formula, space group, system, method, remark, atomic volume [A^3/atom], lab value
Ni2PtMn, P4/mmm, -, hybrid DFT (HSE06), -, 13, -
Ga2Al5P4As3, R3m, -, DFT (PBEsol), -, 21, -
InAl3AsSb3, Cm, +3% biaxial strain in the (001) plane, SevenNet-0 (machine-learned potential), -, 30, -
MoPt2Cu, Pmmm, -, HISS, -, 14, -
InGa3PAs3, Pmm2, -, DFT (PBEsol), -, 23, -
SO3, Pnna, -, PET-OMAD-S+D3(BJ) (machine-learned potential), -, 8, SO3 (Pna21): volume = 14.49 Å³/atom (diffraction)
HfSi2GeO8, Cmm2, -, DFT (PBEsol), -, 9, -
LaIn2O4I, P4/mmm, -, hybrid DFT (HSE06), -, 18, -
Ti3LiAl2, Cmmm, -, HSE12s, -, 16, -
Ba4As2HBr, R-3m, +1.5% biaxial strain in the (0001) plane, DFT (r2SCAN), -, 36, -
Ca2La2Ir, P4/mmm, -, DFT (PBEsol), -, 36, -
LuScAsTe, R3m, -, DFT (r2SCAN), -, 24, -
Pt5Rh, P4/mmm, -, MS1, -, 15, -
PbSi4C, Imm2, -3.6% uniaxial strain along [010], optB88-vdW, -, 20, -
W3Ta, Pmm2, -, EAM (force field), -, 17, -
Rb2CrF5, P4/mmm, -, PET-OMat-S+D3(BJ) (machine-learned potential), -, 19, Rb2CrF5 (Pnma): volume = 16.11 Å³/atom (diffraction)
MgPbF6, Fm-3m, -, mBEEF, -, 16, MgPbF6 (R-3): volume = 13.88 Å³/atom (diffraction)
Nb3CrMo4, P4/mmm, -, DFT (PBEsol), -, 16, -
Be2Cu, Fd-3m, -, SCAN, -, 9, -
NaGaAsH, P3m1, -, DFT (r2SCAN), -, 18, -
WZrC2, R-3m, -, r²SCAN+SOC, -, 11, -
MgZn2S2Se, I-4m2, -, DFT (r2SCAN), -, 22, -
CrRh2, Immm, -, DFT (r2SCAN), "not the ground state; doubtful: a missing or small moment may come from starting with too little spin, or none", 13, -
CdZn2Te3, Cc, -, DFT (LDA), -, 29, -
TaPd2Ni, P4/mmm, -, HSE03, -, 14, -
LaMoN3, Pmc21, -, SevenNet-l3i5 (machine-learned potential), -, 15, -
HgBiOSe, C2, -, DFT (PBEsol), -, 22, -
Sr2GeO4, P2_1/m, -, WC, -, 15, -
GaAsO4, F-43m, -, TM, -, 22, "GaAsO4 (P3121): volume = 13.61 Å³/atom (173 K, diffraction)"
Al3As2Sb, Imm2, -, PET-MAD-S 1.6 (machine-learned potential), -, 25, -
Ba2ZnO2Br2, C2/m, -, DFT (r2SCAN), -, 25, -
SrZnPtO4, P2/m, -, MACE-MPA-0 (machine-learned potential), -, 14, -